First-principles data

crystal, space group, case, functional, result, experiment
magnesium orthosilicate (Mg2SiO4), "Cmc2_1, orthorhombic", "Zr atom occupying a Mg lattice site (4-fold site), sublattice concentration 1/12", r2SCAN, lattice constant a 2.789 Å; lattice constant b 9.511 Å; lattice constant c 9.446 Å; mean distance from the doped site to its 4 nearest neighbours 2.247 Å; change in volume per atom 3.213 %, -
Zr6BI12, "R-3, rhombohedral", "Nb atom occupying a Zr lattice site, sublattice concentration 1/12", r2SCAN, lattice constant a 14.81 Å; lattice constant c 10.28 Å; mean distance from the doped site to its nearest neighbour 2.241 Å; change in volume per atom 0.109 %, -
Y2Ru3Co, "R-3m, rhombohedral", -, r2SCAN, lattice constant a 5.273 Å; lattice constant c 12.83 Å, -
HfTi2GeO8, "Pmm2, orthorhombic", "Bi atom occupying a Ge lattice site, sublattice concentration 1/4", r2SCAN, lattice constant a 3.823 Å; lattice constant b 3.813 Å; lattice constant c 10.09 Å; mean distance from the doped site to its 6 nearest neighbours 2.195 Å; change in volume per atom 3.471 %, -
AlB2-type niobium diboride, "P6/mmm, hexagonal", "La atom occupying a Nb lattice site, sublattice concentration 1/8", r2SCAN, lattice constant a 3.127 Å; lattice constant c 3.475 Å; mean distance from the doped site to its 12 nearest neighbours 2.593 Å; change in volume per atom 6.289 %, -
Ga4Al2P3As3, "Pm, monoclinic", "Si atom occupying a P lattice site (site 1 of 3), sublattice concentration 1/6", r2SCAN, lattice constant a 6.779 Å; lattice constant b 3.953 Å; lattice constant c 9.728 Å; mean distance from the doped site to its 4 nearest neighbours 2.404 Å; change in volume per atom 0.887 %, -
Rh2AsBi, "P2_1/c, monoclinic", -, r2SCAN, lattice constant a 7.765 Å; lattice constant b 6.552 Å; lattice constant c 5.889 Å; density 10.97 g/cm³; mean distance to the nearest neighbour 2.505 Å; β of the conventional cell 98.20 °, -
Mg3Y3PtPd2, "P31m, trigonal", "Zn atom occupying a Mg lattice site, sublattice concentration 1/9", r2SCAN, lattice constant a 7.360 Å; lattice constant c 4.088 Å; mean distance from the doped site to its 12 nearest neighbours 3.059 Å; change in volume per atom -1.126 %, -
Ni3Cu3Al2, "R3m, rhombohedral", -, r2SCAN, lattice constant a 4.018 Å; lattice constant c 19.73 Å, -
La2Pd3Ge5, "C2/c, monoclinic", -, r2SCAN, lattice constant a 11.99 Å; lattice constant b 12.25 Å; lattice constant c 6.244 Å, -
Ta2Se, "P4/nmm, tetragonal", -, r2SCAN+D3(BJ), lattice constant a 3.363 Å; lattice constant c 9.914 Å, "a = 3.375, c = 9.832 Å (diffraction)"
Ga6N5As, "Cm, monoclinic", -, r2SCAN, lattice constant a 17.36 Å; lattice constant b 3.302 Å; lattice constant c 5.410 Å, -
In2Al3BAs6, "Cm, monoclinic", "Si atom occupying an In lattice site (site 2 of 2), sublattice concentration 1/6", r2SCAN, lattice constant a 13.25 Å; lattice constant b 4.006 Å; lattice constant c 11.31 Å; mean distance from the doped site to its 4 nearest neighbours 2.397 Å; change in volume per atom -1.681 %, -
VPtSe4, -, sheet, r2SCAN, lattice constant a 3.603 Å; lattice constant b 5.927 Å; height between the outermost atoms 3.300 Å, -
MnFe2Co2, "P3m1, trigonal", "Ga atom occupying a Fe lattice site (next to 9 Fe and 3 Mn), with 25% gallium", r2SCAN, lattice constant a 2.628 Å; lattice constant c 20.56 Å; mean distance from the doped site to its 12 nearest neighbours 2.644 Å; change in volume per atom 1.936 %, -
CsLi2H6N3, "Cmcm, orthorhombic", -, r2SCAN, lattice constant a 8.687 Å; lattice constant b 11.11 Å; lattice constant c 5.368 Å, "a = 8.726, b = 11.151, c = 5.445 Å (diffraction, on the paper's own axes)"
magnesium telluride (MgTe), "R3m, rhombohedral", "Se atom occupying a Te lattice site (site 1 of 3), sublattice concentration 1/21", HSE06, lattice constant a 4.558 Å; lattice constant c 33.39 Å; mean distance from the doped site to its 4 nearest neighbours 2.622 Å; change in volume per atom -1.166 %, -
RbCl2F, "P4/mmm, tetragonal", -, HSE06, lattice constant a 3.991 Å; lattice constant c 7.012 Å; density 2.607 g/cm³; mean distance to the nearest neighbour 2.343 Å; shortest distance between two atoms 2.028 Å, -
IrPt2Al3, "Fmmm, orthorhombic", -, r2SCAN, lattice constant a 5.689 Å; lattice constant b 5.693 Å; lattice constant c 21.00 Å, -
ScGa3Al2N6, "P-4m2, tetragonal", -, r2SCAN, lattice constant a 3.196 Å; lattice constant c 13.54 Å, -
Rb2IrO2F4, "C2/m, monoclinic", "Se atom occupying an O lattice site, sublattice concentration 1/8", r2SCAN, lattice constant a 10.34 Å; lattice constant b 6.132 Å; lattice constant c 4.902 Å; mean distance from the doped site to its nearest neighbour 2.315 Å; change in volume per atom 5.325 %, -
CaCu3O4, "Cmmm, orthorhombic", -, r2SCAN, lattice constant a 5.423 Å; lattice constant b 10.83 Å; lattice constant c 3.271 Å, -
TaNbCN, "P3m1, trigonal", -, r2SCAN, lattice constant a 2.999 Å; lattice constant c 5.734 Å; density 11.15 g/cm³; mean distance to the nearest neighbour 2.239 Å; shortest distance between two atoms 2.232 Å, -
Sc2InGa2N5, "R-3m, rhombohedral", -, r2SCAN, lattice constant a 3.143 Å; lattice constant c 38.16 Å, -
Ni2In2Bi, "P3m1, trigonal", -, r2SCAN, lattice constant a 4.435 Å; lattice constant c 5.625 Å, -
TaOI2, C2/m, -, HSE06+D3, lattice constant a 15.86 Å; lattice constant b 3.863 Å; lattice constant c 7.441 Å; density 6.810 g/cm³; mean distance to the nearest neighbour 2.375 Å; β of the conventional cell 105.3 °, "a = 15.305, b = 3.863, c = 7.467 Å (single crystal, single-crystal X-ray diffraction, on the paper's own axes)"
CaPbSn2O6, "Amm2, orthorhombic", -, HSE06, lattice constant a 3.776 Å; lattice constant b 7.705 Å; lattice constant c 9.847 Å, -
Hg3SeTe2, "P3m1, trigonal", "I atom occupying a Te lattice site (site 3 of 4), sublattice concentration 1/16", r2SCAN, lattice constant a 4.577 Å; lattice constant c 22.38 Å; mean distance from the doped site to its 4 nearest neighbours 3.167 Å; change in volume per atom 0.980 %, -
MgPbSSe, "P-6m2, hexagonal", -, r2SCAN, lattice constant a 3.947 Å; lattice constant c 13.94 Å; density 6.049 g/cm³; mean distance to the nearest neighbour 2.818 Å; shortest distance between two atoms 2.735 Å, -
Ta5VCN5, "P3m1, trigonal", -, r2SCAN, lattice constant a 2.930 Å; lattice constant c 17.01 Å, -
Y2CI2, "R-3m, rhombohedral", "N atom occupying a C lattice site, sublattice concentration 1/7", r2SCAN+D3(BJ), lattice constant a 3.842 Å; lattice constant c 31.37 Å; mean distance from the doped site to its 6 nearest neighbours 2.578 Å; change in volume per atom -0.865 %, -
ferroelectric lithium niobate, -, "Cu atom occupying a Li lattice site, with 7.14% copper", HSE06, lattice constant a 5.143 Å; lattice constant c 13.86 Å; mean distance from the doped site to its 6 nearest neighbours 2.392 Å; change in volume per atom 0.555 %, -